Calculated properties

[r²SCAN] Zr3MoCo2Cu2 (P4mm), lattice fixed to that of Ti3MoCo2Cu2: elastic stiffness c33 = 329.2 GPa, elastic stiffness c44 = 101.6 GPa, Poisson's ratio (Voigt–Reuss–Hill average) = 0.382, longitudinal sound velocity vl (polycrystalline) = 6.222 km s⁻¹, aggregate shear-wave velocity VS = 2.720 km s⁻¹, θD from the mean sound velocity = 385.0 K
[r²SCAN] CaCoGe (P4/nmm), pressurized to 6 GPa: elastic stiffness c33 = 133.5 GPa, elastic stiffness c44 = 43.68 GPa, Poisson's ratio (Voigt–Reuss–Hill average) = 0.270, longitudinal sound velocity vl (polycrystalline) = 5.650 km s⁻¹, aggregate shear-wave velocity VS = 3.172 km s⁻¹, θD from the mean sound velocity = 406.3 K
[r²SCAN] CsRbMgFeH6 (P3m1): elastic stiffness c33 = 114.6 GPa, elastic stiffness c44 = 7.64 GPa, Poisson's ratio (Voigt–Reuss–Hill average) = 0.251, longitudinal sound velocity vl (polycrystalline) = 3.590 km s⁻¹, aggregate shear-wave velocity VS = 2.070 km s⁻¹, θD from the mean sound velocity = 273.1 K
[HSE06] Sc4BiSe3 (I4/mmm): elastic stiffness c33 = 195.1 GPa, elastic stiffness c44 = 26.58 GPa, Poisson's ratio (Voigt–Reuss–Hill average) = 0.280, longitudinal sound velocity vl (polycrystalline) = 4.815 km s⁻¹, aggregate shear-wave velocity VS = 2.662 km s⁻¹, θD from the mean sound velocity = 315.4 K
[r²SCAN] Ca2Cu2BiSb (P-4m2): elastic stiffness c33 = 113.9 GPa, elastic stiffness c44 = 30.41 GPa, Poisson's ratio (Voigt–Reuss–Hill average) = 0.246, longitudinal sound velocity vl (polycrystalline) = 4.052 km s⁻¹, aggregate shear-wave velocity VS = 2.351 km s⁻¹, θD from the mean sound velocity = 270.6 K
[GGA-PBEsol] TaSiSe2 (P6_3/mmc): elastic stiffness c33 = 211.5 GPa, elastic stiffness c44 = 12.99 GPa, Poisson's ratio (Voigt–Reuss–Hill average) = 0.301, longitudinal sound velocity vl (polycrystalline) = 4.031 km s⁻¹, aggregate shear-wave velocity VS = 2.150 km s⁻¹, θD from the mean sound velocity = 261.1 K
[GGA-PBEsol] NbW4Cr5 (P4/mmm): elastic stiffness c33 = 509.2 GPa, elastic stiffness c44 = 99.06 GPa, Poisson's ratio (Voigt–Reuss–Hill average) = 0.310, longitudinal sound velocity vl (polycrystalline) = 5.818 km s⁻¹, aggregate shear-wave velocity VS = 3.054 km s⁻¹, θD from the mean sound velocity = 425.9 K
[GGA-PBEsol] chalcopyrite AgAlTe2: elastic stiffness c33 = 62.65 GPa, elastic stiffness c44 = 23.77 GPa, Poisson's ratio (Voigt–Reuss–Hill average) = 0.343, longitudinal sound velocity vl (polycrystalline) = 3.686 km s⁻¹, aggregate shear-wave velocity VS = 1.802 km s⁻¹, θD from the mean sound velocity = 194.1 K
[GGA-PBEsol] TaNbZn6 (P4/mmm): elastic stiffness c33 = 225.5 GPa, elastic stiffness c44 = 104.4 GPa, Poisson's ratio (Voigt–Reuss–Hill average) = 0.257, longitudinal sound velocity vl (polycrystalline) = 5.184 km s⁻¹, aggregate shear-wave velocity VS = 2.963 km s⁻¹, θD from the mean sound velocity = 401.9 K
[vdW-DF-C09] LiSr2AuO4 (P4/mmm): elastic stiffness c33 = 171.7 GPa, elastic stiffness c44 = 45.65 GPa, Poisson's ratio (Voigt–Reuss–Hill average) = 0.262, longitudinal sound velocity vl (polycrystalline) = 5.121 km s⁻¹, aggregate shear-wave velocity VS = 2.909 km s⁻¹, θD from the mean sound velocity = 401.0 K
[vdW-DF2] LaCuCdAs2 (P3m1): elastic stiffness c33 = 70.72 GPa, elastic stiffness c44 = 11.96 GPa, Poisson's ratio (Voigt–Reuss–Hill average) = 0.293
[GGA-PBEsol] LaRhPtSi2 (P4/nmm): elastic stiffness c33 = 230.0 GPa, elastic stiffness c44 = 84.10 GPa, Poisson's ratio (Voigt–Reuss–Hill average) = 0.298, longitudinal sound velocity vl (polycrystalline) = 5.257 km s⁻¹, aggregate shear-wave velocity VS = 2.822 km s⁻¹, θD from the mean sound velocity = 361.4 K
[r²SCAN] Ta2NbMo3 (R-3m), lattice fixed to that of Hf2NbMo3: elastic stiffness c33 = 275.4 GPa, elastic stiffness c44 = 58.04 GPa, Poisson's ratio (Voigt–Reuss–Hill average) = 0.342, longitudinal sound velocity vl (polycrystalline) = 4.887 km s⁻¹, aggregate shear-wave velocity VS = 2.394 km s⁻¹, θD from the mean sound velocity = 303.4 K
[r²SCAN] Nb4W2PtCu (R-3m): elastic stiffness c33 = 339.0 GPa, elastic stiffness c44 = 48.03 GPa, Poisson's ratio (Voigt–Reuss–Hill average) = 0.375, longitudinal sound velocity vl (polycrystalline) = 4.892 km s⁻¹, aggregate shear-wave velocity VS = 2.189 km s⁻¹, θD from the mean sound velocity = 289.0 K
[HISS] BaPbO2 (P4/mmm), on the lattice of BaCaO2: elastic stiffness c33 = 232.9 GPa, elastic stiffness c44 = 35.95 GPa, Poisson's ratio (Voigt–Reuss–Hill average) = 0.331, longitudinal sound velocity vl (polycrystalline) = 4.656 km s⁻¹, aggregate shear-wave velocity VS = 2.338 km s⁻¹, θD from the mean sound velocity = 298.9 K
[AM05] Cs2MgH4 (I4/mmm): elastic stiffness c33 = 22.47 GPa, elastic stiffness c44 = 8.20 GPa, Poisson's ratio (Voigt–Reuss–Hill average) = 0.170, longitudinal sound velocity vl (polycrystalline) = 3.002 km s⁻¹, aggregate shear-wave velocity VS = 1.893 km s⁻¹, θD from the mean sound velocity = 229.5 K
[GGA-PBEsol] Ru3Mo3Ni2 (P4mm), lattice fixed to that of W3Mo3Ni2: elastic stiffness c33 = 314.3 GPa, elastic stiffness c44 = 126.6 GPa, Poisson's ratio (Voigt–Reuss–Hill average) = 0.274, longitudinal sound velocity vl (polycrystalline) = 5.780 km s⁻¹, aggregate shear-wave velocity VS = 3.224 km s⁻¹, θD from the mean sound velocity = 441.3 K
[r²SCAN] KAlSe2 (I4/mcm): elastic stiffness c33 = 96.72 GPa, elastic stiffness c44 = 17.07 GPa, Poisson's ratio (Voigt–Reuss–Hill average) = 0.228, longitudinal sound velocity vl (polycrystalline) = 3.865 km s⁻¹, aggregate shear-wave velocity VS = 2.295 km s⁻¹, θD from the mean sound velocity = 255.1 K
[PBE0] CuReO4 (I4_1cd): elastic stiffness c33 = 55.57 GPa, elastic stiffness c44 = 12.04 GPa, Poisson's ratio (Voigt–Reuss–Hill average) = 0.362, longitudinal sound velocity vl (polycrystalline) = 2.986 km s⁻¹, aggregate shear-wave velocity VS = 1.389 km s⁻¹, θD from the mean sound velocity = 185.0 K
[r²SCAN] ScTa2Ga4 (I4/mmm), lattice fixed to that of ScV2Ga4: elastic stiffness c33 = 391.1 GPa, elastic stiffness c44 = 109.6 GPa, Poisson's ratio (Voigt–Reuss–Hill average) = 0.276, longitudinal sound velocity vl (polycrystalline) = 5.858 km s⁻¹, aggregate shear-wave velocity VS = 3.260 km s⁻¹, θD from the mean sound velocity = 435.3 K
[HSE06] FeIn3 (P4_2/mnm) (remark: doubtful: a missing or small moment may come from starting with too little spin, or none): elastic stiffness c33 = 120.8 GPa, elastic stiffness c44 = 68.08 GPa
[r²SCAN] ScAl6GaN8 (P3m1): elastic stiffness c33 = 358.4 GPa, elastic stiffness c44 = 68.72 GPa, Poisson's ratio (Voigt–Reuss–Hill average) = 0.290, longitudinal sound velocity vl (polycrystalline) = 9.452 km s⁻¹, aggregate shear-wave velocity VS = 5.142 km s⁻¹, θD from the mean sound velocity = 767.9 K
[LC-ωPBE] Sc2O3 (P6_3/mmc): elastic stiffness c33 = 266.5 GPa, elastic stiffness c44 = 88.48 GPa, Poisson's ratio (Voigt–Reuss–Hill average) = 0.316, longitudinal sound velocity vl (polycrystalline) = 8.707 km s⁻¹, aggregate shear-wave velocity VS = 4.519 km s⁻¹, θD from the mean sound velocity = 654.5 K; vs measured: Sc2O3 (Ia-3): Poisson's ratio = 0.288 (polycrystal, 99.8% dense, ultrasonic pulse-echo), longitudinal speed of sound = 8.803 km/s (polycrystal, 99.8% dense, ultrasonic pulse-echo), transverse speed of sound = 4.8 km/s (at room temperature, by ultrasonic pulse-echo, on a polycrystal)
[PBEsol+U+D3(BJ)] LaAgF4 (P4/mmm): elastic stiffness c33 = 104.9 GPa, elastic stiffness c44 = 17.66 GPa, Poisson's ratio (Voigt–Reuss–Hill average) = 0.357, longitudinal sound velocity vl (polycrystalline) = 4.508 km s⁻¹, aggregate shear-wave velocity VS = 2.126 km s⁻¹, θD from the mean sound velocity = 286.7 K
[HSE06] LiIrSn2O6 (R3): elastic stiffness c33 = 208.6 GPa, elastic stiffness c44 = 90.43 GPa, Poisson's ratio (Voigt–Reuss–Hill average) = 0.284, longitudinal sound velocity vl (polycrystalline) = 5.722 km s⁻¹, aggregate shear-wave velocity VS = 3.145 km s⁻¹, θD from the mean sound velocity = 466.2 K
[GGA-PBEsol] Mg2AlTaO6 (R3), lattice fixed to that of Mg2ScTaO6: elastic stiffness c33 = 241.9 GPa, elastic stiffness c44 = 61.16 GPa, Poisson's ratio (Voigt–Reuss–Hill average) = 0.252, longitudinal sound velocity vl (polycrystalline) = 6.452 km s⁻¹, aggregate shear-wave velocity VS = 3.716 km s⁻¹, θD from the mean sound velocity = 553.2 K
[GGA-PBEsol] NbNi2Al5 (I4/mmm): elastic stiffness c33 = 237.4 GPa, elastic stiffness c44 = 108.3 GPa, Poisson's ratio (Voigt–Reuss–Hill average) = 0.240, longitudinal sound velocity vl (polycrystalline) = 7.162 km s⁻¹, aggregate shear-wave velocity VS = 4.189 km s⁻¹, θD from the mean sound velocity = 577.5 K
[GGA-PBEsol] Zr2AlC MAX phase: elastic stiffness c33 = 236.6 GPa, elastic stiffness c44 = 92.68 GPa, Poisson's ratio (Voigt–Reuss–Hill average) = 0.207, longitudinal sound velocity vl (polycrystalline) = 6.940 km s⁻¹, aggregate shear-wave velocity VS = 4.220 km s⁻¹, θD from the mean sound velocity = 539.7 K
[GGA-PBEsol] AgCu2PS4 (I-42m): elastic stiffness c33 = 99.25 GPa, elastic stiffness c44 = 32.09 GPa, Poisson's ratio (Voigt–Reuss–Hill average) = 0.359, longitudinal sound velocity vl (polycrystalline) = 5.133 km s⁻¹, aggregate shear-wave velocity VS = 2.407 km s⁻¹, θD from the mean sound velocity = 308.2 K
[GGA-PBEsol] Pb (I4/mmm): elastic stiffness c33 = 55.29 GPa, elastic stiffness c44 = 20.06 GPa, Poisson's ratio (Voigt–Reuss–Hill average) = 0.382, longitudinal sound velocity vl (polycrystalline) = 2.363 km s⁻¹, aggregate shear-wave velocity VS = 1.033 km s⁻¹, θD from the mean sound velocity = 111.8 K; vs measured: Pb (Fm-3m): Poisson's ratio = 0.446 (298 K), longitudinal speed of sound = 1960 m/s (bulk material), transverse speed of sound = 0.7 km/s (isotropic); Pb (phase not stated): Debye temperature = 88 K (14 to 573 K, calorimetric, heat capacity Debye fit)
[rev-vdW-DF2] Ag2MoTe4 (I-42m): elastic stiffness c33 = 29.49 GPa, elastic stiffness c44 = 12.56 GPa, Poisson's ratio (Voigt–Reuss–Hill average) = 0.261
[r²SCAN] LuScSb (I4/mmm): elastic stiffness c33 = 155.4 GPa, elastic stiffness c44 = 40.32 GPa, Poisson's ratio (Voigt–Reuss–Hill average) = 0.263, longitudinal sound velocity vl (polycrystalline) = 4.158 km s⁻¹, aggregate shear-wave velocity VS = 2.357 km s⁻¹, θD from the mean sound velocity = 268.6 K